DFT results

Calculations on rhombohedral PtF₃ [R3̄] with r2SCAN meta-GGA yield a shear modulus of 17 GPa and a Young's modulus of 46 GPa.
With r2SCAN meta-GGA, we obtain for hexagonal CuVO₂ [P6₃/mmc] a volume of 11.0 Å³/atom.
Calculations on orthorhombic Cs₂Se [Pbca] with HSE06, on r2SCAN's cells yield a HSE06 gap's slope with the logarithm of the volume of -2.74 eV and a HSE06 gap's slope with pressure of 402.1 meV per GPa.
Calculations on orthorhombic Ag₂Se [Pnma] (start: HSE06) with G0W0 from HSE06 yield a least direct gap by G0W0 from HSE06 of 0.43 eV and an excess of the least direct gap over the band gap by G0W0 from HSE06 of 0.09 eV. Measurements on Ag2Se (P212121) find a band gap of 0.2 eV (polycrystal).